* stannum indium sulfide (R3m, no. 160): HSEsol static permittivity 12.3
* GaAlO3 (Pna21): r²SCAN+rVV10 static permittivity 12.9
* GaGeO3 (P-31m): r²SCAN static permittivity 9.1
* ordered CaSe$_{0.8}$S$_{0.2}$ (I$\bar{4}$m2, no. 119): HSEsol static permittivity 9.8
* Na$_3$CuO$_2$ (P4$_2$/mnm, no. 136): r²SCAN static permittivity 6.9
* low-cristobalite gallium phosphate: B3LYP static permittivity 4.4; vs measured: GaPO4 (α, P3121): static permittivity 6.1 (single crystal, along a, 298 K)
* Sr$_2$RhO$_3$ (Immm, no. 71): PBEsol+U static permittivity 18.3
* manganese niobate (Pbcn, no. 60): r²SCAN+U, with HSE06's ε∞ static permittivity 22.7; vs measured: static permittivity 22.4 (ceramic, microwave frequency)
* BaB$_2$S$_4$ (Cc, no. 9): r²SCANh static permittivity 8.7
* Rb$_3$PtO$_4$ (I4/mmm, no. 139): r²SCAN, with HSE06's ε∞ static permittivity 9.2
* Zn2SiO4-III (Pnma): HSE06 static permittivity 6.2; vs measured: Zn2SiO4 (willemite, R-3): static permittivity 6.5 (ceramic, microwave frequency, up to 97% dense)
* BaSc$_2$(SeO$_3$)$_4$ (P$\bar{1}$, no. 2): r²SCANh static permittivity 12.4
* ZnGa$_2$GeN$_4$ (I$\bar{4}$2m, no. 121): r²SCAN static permittivity 10.0
* barium yttrium oxide (Pnma, no. 62): PBE0 static permittivity 17.9
* ordered Mg$_{0.5}$Zn$_{0.5}$S (Pna2$_1$, no. 33): r²SCAN+rVV10 static permittivity 7.3
* Zn$_2$GeSe$_4$ (I$\bar{4}$2m, no. 121): r²SCAN static permittivity 9.5
* TlBrCl (Fmm2, no. 42): HSEsol static permittivity 11.0
* Li$_3$Sb$_2$(BO$_3$)$_3$ (P2$_1$/c, no. 14): r²SCANh static permittivity 22.2
* Ag$_2$CdSiTe$_3$Se (Cm, no. 8): r²SCAN+rVV10 static permittivity 11.4
* iron antimonate (Cmmm, no. 65): r²SCAN+U, with HSE06's ε∞ static permittivity 14.8
* InCr$_3$Tc$_2$Se$_8$ (R$\bar{3}$m, no. 166): PBEsol+U static permittivity 26.0
* indium tellurate (P321, no. 150): r²SCAN static permittivity 11.4
* CdAl$_4$As$_4$S (R3m, no. 160): r²SCAN static permittivity 10.1
* monoclinic barium disilicate: r²SCAN0 static permittivity 8.0; vs measured: BaSi2O5 (Pnma): static permittivity 6.7 (polycrystal, 92% dense, Hakki-Coleman resonator)